compound	space group	system	theory	theoretical maximum bandgap in the neighbourhood of the Fermi energy [eV]	theoretical electronic gap between occupied and empty levels [eV]	expt.
RbTl<sub>2</sub>InBr<sub>4</sub>	P2/m, monoclinic	-	WC	1.997	1.997	-
CaPtAs	Pmc2<sub>1</sub>, orthorhombic	calcium-site barium (next to 4 As and 6 Pt), site fraction 1/8	HSE06 hybrid DFT	0.359	0.359	undoped CaPtAs (I41md): band gap 0 eV (a metal, no gap)
Be<sub>2</sub>La<sub>2</sub>O<sub>5</sub>	C2/c, monoclinic	oxygen-site selenium (site 3 of 4), site fraction 1/20	GW (G₀W₀@r2SCAN)	6.212	6.212	-
hilgardite-1A (Ca<sub>2</sub>H<sub>2</sub>B<sub>5</sub>O<sub>10</sub>Cl)	-	-	WC	5.069	5.069	-